strontium peroxide (Immm) by optB88-vdW => average volume per atom 15 Å³/atom [lab value: SrO2 (I4/mmm): volume = 13.76 Å³/atom (diffraction)]
TiV3 (P4/nmm) by HSEsol => average volume per atom 14 Å³/atom
BMg2N3Zn (P63/mmc) by PET-OMat-S (machine-learned potential) => average volume per atom 12 Å³/atom
La2PtSi2Zn (P-6m2) by PET-OMAD-S (machine-learned potential) => average volume per atom 22 Å³/atom
SnZrCl6 (R-3) by DFT (PBEsol) => average volume per atom 27 Å³/atom
NaLuO2 (P63/mmc), at 6 GPa by rev-vdW-DF2 => average volume per atom 13 Å³/atom
AsBr3Sb2Sr6 (C2/m) by PET-OMat-S+D3(BJ) (machine-learned potential) => average volume per atom 35 Å³/atom
NiRhW2 (Pmm2) by r2SCAN+rVV10 => average volume per atom 14 Å³/atom
K3LuTe6Y2 (C2/m) by DFT (PBEsol) => average volume per atom 34 Å³/atom
Ga3AlP2As2 (Fmm2) by GFN1-xTB (tight binding) => average volume per atom 23 Å³/atom
NbTi3 (Cmcm) by DFT (r2SCAN) => average volume per atom 17 Å³/atom
ordered Pb2CdS1.5Se1.5 (C2/m) by hybrid DFT (HSE06) => average volume per atom 26 Å³/atom
AsBa4Br5 (Immm) by DFT (r2SCAN) => average volume per atom 41 Å³/atom
Cd3PbSe3Te (Pmm2), under biaxial strain of -3% in the (010) plane by optPBE-vdW => average volume per atom 34 Å³/atom
4H-tin disulfide by rVV10 => average volume per atom 24 Å³/atom
Nb2IrCu (P4/mmm) by MS2 => average volume per atom 15 Å³/atom
AgLiTe (F-43m) by MACE-MPA-0 (machine-learned potential) => average volume per atom 24 Å³/atom
Ni4Sn5Ge3 (P-43m), +1.6% uniaxial strain along [001] by r2SCAN+SOC => average volume per atom 18 Å³/atom
iron monoboride (P-6m2) by hybrid DFT (HSE06) => average volume per atom 8 Å³/atom [lab value: FeB (Pnma): volume = 8.23 Å³/atom (300 K, diffraction)]
AlCuHf2 (Pmmm) by DFT (PBEsol) => average volume per atom 17 Å³/atom
ordered Sn0.375Ge0.25Si0.375 (P3m1), under 0.5 GPa by HISS => average volume per atom 25 Å³/atom
NaTe3V (C2221) by DFT (PBEsol) => average volume per atom 28 Å³/atom
B2Nb4SnTe (P-6m2), +2.4% strain applied along the [11-20] axis by hybrid DFT (HSE06) => average volume per atom 17 Å³/atom
Cu2PdTi (P4/mmm) by r2SCAN+rVV10 => average volume per atom 14 Å³/atom